Simulation summary

tetragonal Ta2Nb2CN3 (space group P4/mmm), pressure: 4 GPa / r²SCAN / volume per atom: 10.7 Å3/atom
tetragonal lead titanate (space group P4mm), uniaxial strain ε = +1.6% along [001] / GGA-PBE / volume per atom: 14.2 Å3/atom; vs observed: unstrained PbTiO3 (P4mm): volume 12.68 Å³/atom (298 K, diffraction)
tetragonal Cu4GaTaO8 (space group I-4m2) / GGA-PBEsol / volume per atom: 11.5 Å3/atom
MgB2ZrO6 (space group R-3) / MACE-MPA-0 (machine-learned potential) / volume per atom: 10.3 Å3/atom